optB88-vdW gives ordered NiAs<sub>0.5</sub>Sb<sub>0.5</sub> [P-6m2, no. 187] (remark: doubtful: the cell isn't fully relaxed) a mean atomic volume of 16.6 A^3/atom.
MACE-MPA-0 (machine-learned potential) predicts that titanium orthosilicate [Pmma, no. 51] has a formation enthalpy of -3.03 eV per atom.
SCAN gives Cu3GeTe [Pmmm] an electronic density of states near the Fermi level (within about 0.2 eV) of 0.547 states/eV per atom.
DFT (PBEsol) gives scandium tantalate [Cmmm, no. 65] (on the lattice of AlTaO4) an average nearest-neighbour interatomic distance of 1.927 Å and an average nearest-neighbor distance at the 6-coordinate Sc site of 1.986 Å.
rev-vdW-DF2 gives Sn<sub>2</sub>ScTaO<sub>6</sub> (tin scandium tantalum oxide) [Pmm2, no. 25] a formation enthalpy of -2.51 eV per atom.
HSE03 gives wurtzite indium phosphide [P6<sub>3</sub>mc, no. 186] a theoretical bandgap of 1.11 eV. When InP (P63mc) is measured, the band gap is 1.42 eV (nanostructure, 300 K, photoluminescence).
DFT-LDA gives ordered Ga<sub>0.5</sub>Al<sub>0.5</sub> [R-3m, no. 166] (remark: doubtful: it includes the strain energy of another functional's geometry) a formation enthalpy of 0.03 eV per atom.
MACE-MPA-0 (machine-learned potential) predicts that orthorhombic ZnGeN2 [Pna21] has a formation enthalpy of -0.25 eV per atom.